Al4NP2Sb (P3m1) was studied in r²SCAN+rVV10, where its DOS within ~0.2 eV of EF equals 0.085 states/eV per atom.
ScCu2Zn (P4/mmm) was studied in HSE06, where its stiffness matrix element C13 equals 80.69 GPa, its stiffness matrix element C33 equals 130.0 GPa, its stiffness matrix element C44 equals 58.62 GPa, its VRH Poisson's ratio equals 0.298, its polycrystalline longitudinal sound velocity equals 4.879 km s⁻¹ and its S-wave velocity of the polycrystalline material equals 2.615 km s⁻¹.
Within WC, MgSnBr6 (P312) is found to have a mean atomic volume of 27.6 Å³ per atom.
the scandium indium nitride Sc3In2N5 (Immm) was studied in rSCAN, where its orientationally averaged effective hole mass (harmonic average) equals 0.553 mₑ.
TaWPtS6 (Cm) was studied in r²SCAN+D3(BJ), where its average nearest-neighbor distance at the 6-coordinate Pt site equals 2.440 Å.
the tantalum niobium molybdenum sulfide TaNb2MoS8 (Pmm2) (+1% [100] uniaxial strain, lateral dimensions fixed) was studied in r²SCAN+D3(BJ), where its DOS within ~0.4 eV of EF equals 0.538 states/eV per atom, its strain energy per atom equals 1.075 meV atom⁻¹ and its uniaxial stress σ (positive in tension) equals 1.954 GPa.
Within SG4, C6N6NiZn (Fm-3m) is found to have a VRH Poisson's ratio of 0.392, a polycrystalline longitudinal sound velocity of 6.546 km s⁻¹, a S-wave velocity of the polycrystalline material of 2.762 km s⁻¹ and a Debye temperature from elastic constants of 346.9 K.
Within HSE12s, intermetallic FeIrPtGa (F-43m) is found to have a calculated band gap of 0.00 eV.
Nb2MoRu4Ag (P4/mmm) (-2% biaxial strain in the (001) plane) was studied in MACE-MPA-0 (machine-learned potential) (remark: doubtful: it relaxed to a cell whose proportions differ from the given one's by over 8%), where its strain energy per atom equals 6.175 meV atom⁻¹ and its direction-averaged in-plane stress σip (positive for tension) equals -3.182 GPa.
the silver indium antimonide AgInSb (I4mm) was studied in HSE03, where its DOS within ~0.2 eV of EF equals 0.383 states/eV per atom and its average Fermi velocity equals 9.777 10⁵ m/s.
Within MN15, the mercury nitride HgN2 (C2/m) is found to have a calculated min. direct gap of 2.579 eV.
Within HSE12, Al2In4N5P (P3m1) is found to have a DOS within ~0.4 eV of EF of 0.039 states/eV per atom.
Al7InAs8 (P-3m1) was studied in r2SCAN, where its density ρ equals 4.993 g/cc, its ⟨dNN⟩ equals 2.618 Å, its lattice parameter a equals 7.573 Å, its lattice constant c equals 6.046 Å and its average nearest-neighbor distance at the 6-coordinate As site equals 2.659 Å.
1T-PdSe2 (P-3m1) (input structure in space group C2/m) was studied in rVV10, where its mean atomic volume equals 21.0 Å³ per atom. Experiment gives PdSe2 (Pbca) a volume of 21.20 Å³/atom (diffraction).
Within PET-OMAD-S (machine-learned potential), the titanium molybdenum germanide Ti2MoGe6 (C222) (constrained to the V2MoGe6 lattice) is found to have a Voigt–Reuss–Hill shear modulus of 111.1 GPa, a VRH Young's modulus of 273.8 GPa, a VRH Poisson's ratio of 0.233, a polycrystalline longitudinal sound velocity of 6.299 km s⁻¹, a S-wave velocity of the polycrystalline material of 3.719 km s⁻¹ and a Debye temperature from elastic constants of 504.0 K.
Within HSE06+D3(BJ), C18H12N2S2 (P-1) is found to have a calculated band gap of 0.99 eV.
the barium bismuth oxide Ba4BiO6 (R-3c) (-1.2% (10-10) biaxial strain) was studied in MACE-MPA-0 (machine-learned potential), where its mean atomic volume equals 19.6 Å³ per atom.
the cesium silver hafnium sulfide Cs2Ag2HfS4 (C222) was studied in HSE06, where its mean atomic volume equals 30.0 Å³ per atom.
Within MACE-MPA-0 (machine-learned potential), the yttrium cobalt telluride Y3CoTe (P21/m) (+3% shear deformation between [010] and [100]) is found to have a strain energy per atom of 2.298 meV atom⁻¹ and a τ_shear of 0.940 GPa.
Within r2SCAN, Rb4RuO4 (C2/m) (on the lattice of Cs4RuO4) is found to have a calculated band gap of 0.63 eV.
Within PBEsol, intermetallic Fe3Pt (Immm) is found to have a lattice parameter a of 2.873 Å, a b-axis length of 4.186 Å, a lattice constant c of 8.257 Å, a density ρ of 12.13 g/cc and a ⟨dNN⟩ of 2.464 Å.
MgZn3STe3 (Amm2) (+1% uniaxial strain along [100]) was studied in PBEsol, where its calculated band gap equals 0.47 eV.
Pt4Co4Al (I4/mmm) was studied in r2SCAN, where its heat of formation equals -0.30 eV atom⁻¹.
intermetallic ThPb (I41/amd) was studied in r²SCAN+SOC, where its mean atomic volume equals 30.7 Å³ per atom. As measured, it has a volume of 29.15 Å³/atom (diffraction).